First-principles data

Compound  Space group  System  Method  Remark  Result  measured
Al3 In2 N8 Sc3  Cm  Cm order with 67% unlike pairs  revPBE  doubtful  electron effective mass 1.24 m_e  -
CdI2-type platinum diselenide  -  -3% uniaxial strain along [1-100]  PBE+D3(BJ)  -  a-axis lattice constant 3.698 Å; lattice constant c 4.883 Å; ρ 9.945 g/cm³; mean NN distance 2.506 Å; distance from platinum to the closest atom in its first coordination shell 2.506 Å; first-shell Pt bond distance (max.) 2.526 Å  unstrained PtSe2 (Cd(OH)2 type, P-3m1): a = 3.728, c = 5.081 Å (293 K, X-ray powder diffraction); unstrained PtSe2 (P-3m1): density = 9.53 g/cm³
Ni1 O6 Os2  R-3m  -  PBE+U  -  volume 12.7 A^3/atom  -
4H-zinc sulfide  -  -  HSE06@PBE  -  computed minimum direct band gap 3.451 eV  band gap = 3.85 eV (4H)
LaAlO3 (lanthanum aluminate)  I4/mcm  at 16 GPa  GGA-PBE  -  computed minimum direct band gap 3.551 eV  LaAlO3 (R-3c) at ambient pressure: band gap = 5.6 eV (single crystal, optical measurement)
Ni2 Pd1  P6_3/mmc  -  PET-OMat-S (machine-learned potential)  -  volume 12.7 A^3/atom  -
ordered InAs0.75Sb0.25  Cm  -1% biaxial strain in the (001) plane  GGA-PBEsol  -  volume 29.5 A^3/atom  -
CrB-type NdGa  -  -2% biaxial strain in the (010) plane  GGA-PBE  -  volume 26.3 A^3/atom  unstrained NdGa (Cmcm): volume = 26.04 Å³/atom (diffraction)
BiSc5Se2Te7  -  sheet  r²SCAN  -  direction-averaged hole mass mh (harmonic mean) 0.339 m_e  -
Sb1 Sc1 Se1 Te2  -  free-standing 2D crystal, +2% biaxial strain in its plane  GGA-PBEsol  -  computed band gap 1.03 eV  -
NiAs-type chromium monotelluride  P6_3/mmc  spins ferromagnetic  DFT-LDA  doubtful: it includes the strain energy of another functional's geometry  formation enthalpy 0.26 eV per atom  -
MoTaS4  P-6m2  -  DFT-LDA  -  near-Fermi-level density of states (DOS, window half-width ≈ 0.2 eV) 0.406 states/eV per atom; shear modulus (VRH average) 41.20 GPa; polycrystalline Young's modulus (Hill) 102.8 GPa; C11 226.7 GPa; C12 67.66 GPa; C13 12.10 GPa  -
sinoite (disilicon dinitride oxide)  -  +3% biaxial strain in the (010) plane, other dimensions held  PBE+D3(BJ)  -  direction-averaged hole mass mh (harmonic mean) 2.010 m_e; strain-induced change in total energy 21.64 meV per atom; mean biaxial stress (tension positive) 9.630 GPa  -
Al4 Co1 Ni3  P4/mmm  at 6 GPa  DFT-LDA  -  near-Fermi-level density of states (DOS, window half-width ≈ 0.2 eV) 0.454 states/eV per atom  -
δ-tungsten mononitride  -  -  MS2  -  formation enthalpy -0.11 eV per atom  formation enthalpy = -24.5 kJ/mol (δ, WC-type, 298 K)
ordered Si2.5Ge0.5C2  R3m  -  r2SCAN+rVV10  -  a-axis lattice constant 3.041 Å; mean NN distance 1.932 Å  -
ordered In0.75Ga0.25P  P-43m  -  SevenNet-0 (machine-learned potential)  -  formation enthalpy -0.25 eV per atom  -
wurtzite-derived zinc silicon nitride  -  -  DFT-LDA  -  electron effective mass 0.39 m_e  -
As7 Ga6 In1  R3m  -0.8% biaxial strain in the (11-20) plane  PET-MAD-S 1.6+D3(BJ) (machine-learned potential)  -  volume 23.0 A^3/atom  -
Er2 Ni15 Ti2  R-3m  -  GGA-PBE  -  a-axis lattice constant 8.277 Å; lattice constant c 12.31 Å  -
CoZrNi2Si4  Pm  -  PW91  -  volume 13.6 A^3/atom  -
Ni1 Pt3 Si4  Pm  +1% biaxial strain in the (010) plane  GGA-PBE  -  a-axis lattice constant 5.555 Å; b-axis length 3.528 Å; lattice constant c 6.007 Å; ρ 10.67 g/cm³; mean NN distance 2.396 Å; distance from platinum to the closest atom in its first coordination shell 2.369 Å  -
InCrCN  P4/mmm  -  AM05  -  volume 11.1 A^3/atom  -
Ba1 O2 Pb1  R-3m  -  PBE+D3(BJ)  -  bulk modulus B0 42 GPa  -
CsCl-type SiRu  Pm-3m  -  GGA-PBEsol  -  bulk modulus B0 270 GPa  -
Al1 B1 N2  Pmc2_1  +3% uniaxial strain along [100]  GGA-PBEsol  -  volume 8.2 A^3/atom  -
IrCo2  P3m1  -  GGA-PBE  -  a-axis lattice constant 2.644 Å; lattice constant c 12.29 Å; ρ 13.84 g/cm³; mean NN distance 2.528 Å; distance from cobalt to the closest atom in its first coordination shell 2.460 Å; first-shell Co bond distance (max.) 2.644 Å  -
WSe2 (tungsten diselenide)  -  free-standing 2D crystal, -1% biaxial strain in its plane  HSE06@PBE  -  electron affinity (EA) 3.13 eV  -
alpha-sodium aluminate  -  -  DFT-LDA  -  static dielectric constant κ 7.8  -
ordered GeSe0.5Te0.5  -  free-standing 2D crystal  r2SCAN+rVV10  -  a-axis lattice constant 4.033 Å; b-axis length 4.351 Å; mean NN distance 2.614 Å; vertical height h between the lowest and highest atoms 8.755 Å; distance from selenium to the closest atom in its first coordination shell 2.532 Å; first-shell Se bond distance (max.) 2.629 Å  -
LiNbO3  C2/m  -  HSE06@PBE  -  computed band gap 5.61 eV  LiNbO3 (R3c): band gap = 4.0 eV (approximate)
B8 Cr1 Fe1  P2/m  +3% uniaxial strain along [100]  SCAN  -  near-Fermi-level density of states (DOS, window half-width ≈ 0.2 eV) 0.138 states/eV per atom  -